Calculations on Si2Te (Cmcm) with r2SCAN+rVV10 yield a magnetic moment of 0.00 μB/atom.

Calculations on TaMn3 (P3m1) with PBEsol+DMFT at 600 K with a fixed double counting, paramagnetic yield a paramagnet's gap by DMFT of 0.0 eV, a largest instantaneous local moment along one axis by DMFT of 3.68 μB and a paramagnet's largest lasting local moment along one axis by DMFT of 3.50 μB.

Calculations on Sc5MgCo4(01-15) (R-3m) with r2SCAN yield a surface energy of 1.64 J/m2.

With r2SCAN+rVV10, we obtain for MgHgZn2Te4 (I-42m) a density of 5.81 g/cm³, an energy above competing phases of 18 meV/atom and a cohesive energy of 2.54 eV/atom.

With HSE06, we obtain for Cs3Mg2Cl7 (I4/mmm) a calculated least direct gap of 6.12 eV.

Calculations on Na2PdH4 (I4/mmm) with r2SCANh yield a calculated band gap of 3.27 eV.

Calculations on NdOsBr (P-3m1) with vdW-DF-cx yield a formation energy of -0.92 eV/atom.

With AFQMC on the volume (with the RPA's size correction), we obtain for GaAlAsP (R3m) a bulk modulus by AFQMC of 85.4 GPa, a volume by AFQMC of 21.51 Å³ per atom and a correction by AFQMC to the volume of -0.4 %.

Calculations on Al2CS (R-3m) with r2SCAN yield an electronic permittivity by r2SCAN of 5.13.

With G0W0 with the Bethe-Salpeter equation (from r2SCAN), we obtain for Sc2TiO5 (Cmcm) (remark: estimated for the indirect exciton, with the direct one at 4.43 eV) a calculated optical gap by G0W0 and the Bethe-Salpeter equation of 4.34 eV.

Calculations on Sr2Ir3O8 (C2/m) with r2SCAN+DMFT at 600 K yield a magnetic ions' share of the states at the poorer edge of the gap by DMFT, taken as 0 if there is no gap or a wide band sets it of 0.00 %.

Experimentally, LiBO2 (P21/c) has an optical gap of 7.56 eV (vacuum-UV transmission cutoff). Calculations on alpha-lithium metaborate with HSE06 yield a calculated least direct gap of 7.46 eV.

Calculations on Li5Cu2Fe5O12 (C2) with a test of r2SCAN+U's magnetic order (no splitting calculated) (remark: not an altermagnet) yield a mean altermagnetic splitting in HSE06 of 0.000 eV.

Calculations on Ti3NbC4 (Cmmm) with the RPA on formation and cohesion (on r2SCAN's orbitals) (remark: from hcp Ti) yield a formation energy by the RPA of -0.88 eV per atom.

Calculations on CsBaBi (Pnma) with HSE06 with spin-orbit coupling yield an excess of the least direct gap over the band gap by HSE06 with spin-orbit coupling of 0.00 eV and a narrowing of HSE06's band gap by spin-orbit coupling of 0.30 eV.

When Sc3In (P63/mmc) is measured, the volume is 23.13 Å³/atom (diffraction). With r2SCAN, we obtain for L12 Sc3In a volume of 23.2 Å³/atom.